Calculated properties

Q: What does EV93 give for Al2BN2P (Imm2)?
A: The average high-frequency dielectric constant is 6.506 and the n_avg (long-wavelength limit, mean over directions) is 2.551.

Q: What does r2SCAN+D3(BJ) give for AgZn₂AlSe₄ (I-42m)?
A: The average high-frequency dielectric constant is 6.338 and the n_avg (long-wavelength limit, mean over directions) is 2.518.

Task: estimate the EV93 result for CdZn₅Te₆ (P3m1).
Answer: average high-frequency dielectric constant 7.801 and n_avg (long-wavelength limit, mean over directions) 2.793

Q: What does DFT-r2SCAN give for Ca₂SiSe₅ (Cm) (remark: doubtful)?
A: The average high-frequency dielectric constant is 6.308 and the n_avg (long-wavelength limit, mean over directions) is 2.511.

Task: estimate the DFT-r2SCAN result for CdTe (uniaxial strain ∥ [110]: +4.5%) (remark: doubtful).
Answer: average high-frequency dielectric constant 7.621, average lattice thermal conductivity at 300 K 5.755 W/mK, orientation-averaged phonon thermal conductivity at 300 K for isotopically pure material 5.862 W/mK and n_avg (long-wavelength limit, mean over directions) 2.761
Experimentally, unstrained CdTe (F-43m) has an electronic permittivity of 7.1, a thermal conductivity of 6.28 W/(m K) (lattice part) and a refractive index of 2.75 (at 1400 nm).

Q: What does DFT-PBEsol give for CsMg₄PAs₂ (P4/mmm) (biaxial ε_∥ = +1%, (100) plane) (remark: doubtful)?
A: The average high-frequency dielectric constant is 7.375 and the n_avg (long-wavelength limit, mean over directions) is 2.716.

Task: estimate the DFT (LDA) result for Rb2TiBr4Cl2 (I4/mmm).
Answer: average high-frequency dielectric constant 3.974 and n_avg (long-wavelength limit, mean over directions) 1.993

Q: What does DFT-PBEsol give for Ca4BiTeSBr (I-4m2) (remark: doubtful)?
A: The average high-frequency dielectric constant is 7.358 and the n_avg (long-wavelength limit, mean over directions) is 2.713.

Q: What does HLE16 give for SrNiSeO6 (P312) (remark: doubtful)?
A: The average high-frequency dielectric constant is 5.878 and the n_avg (long-wavelength limit, mean over directions) is 2.425.

Q: What does DFT-r2SCAN give for CaMg2Se3 (Immm)?
A: The average high-frequency dielectric constant is 5.594 and the n_avg (long-wavelength limit, mean over directions) is 2.365.

Q: What does DFT-r2SCAN give for NaAg2TiF7 (Cm)?
A: The average high-frequency dielectric constant is 2.966 and the n_avg (long-wavelength limit, mean over directions) is 1.722.

Q: What does DFT-r2SCAN give for Ra2SrS3 (Immm)?
A: The average high-frequency dielectric constant is 4.295 and the n_avg (long-wavelength limit, mean over directions) is 2.072.

Task: estimate the r2SCAN+D3(BJ)-ATM result for KNaGe₂H₆ (Pm).
Answer: average high-frequency dielectric constant 3.903 and n_avg (long-wavelength limit, mean over directions) 1.976

Task: estimate the DFT-PBEsol result for Cs₃RbCu₂P₂ (Pm) (biaxial ε_∥ = -1.2%, (100) plane) (remark: doubtful).
Answer: average high-frequency dielectric constant 7.262 and n_avg (long-wavelength limit, mean over directions) 2.695

Q: What does DFT-r2SCAN give for SrCd₂As₂O₈ (R-3)?
A: The average high-frequency dielectric constant is 3.676, the n_avg (long-wavelength limit, mean over directions) is 1.917 and the optical birefringence (extraordinary minus ordinary) is -0.001.

Q: What does DFT-PBEsol give for AgBC₄P₂N₂ (Cmm2)?
A: The average high-frequency dielectric constant is 3.242 and the n_avg (long-wavelength limit, mean over directions) is 1.801.